Computed values

crystal & symmetry & method & volume [Å3/atom] & measured \\
\hline
Li2TcF6 & P42/mnm & r²SCAN+rVV10 & 10.7 & - \\
Ba6SrZr(BO3)6 & R-3 & r²SCAN+rVV10 & 14.4 & - \\
HfGe$_{2}$O$_{6}$ & C2/c, #15 & HSE06 & 14.1 & - \\
Sr$_{7}$In$_{3}$O$_{2}$ & I4/mmm, #139 & r2SCAN & 31.2 & - \\
tetragonal spinel Cu$_{2}$GeO$_{4}$ & - & HSE06 & 10.9 & - \\
Ba$_{2}$YAg$_{5}$S$_{6}$ & C2/m, #12 & r²SCAN+rVV10 & 22.8 & - \\
Ruddlesden–Popper KLaTiO$_{4}$ & - & HSE06 & 14.2 & volume 14.20 Å³/atom (298 K, diffraction) \\
DyMgCo & Cmcm, #63 & r2SCAN & 21.7 & - \\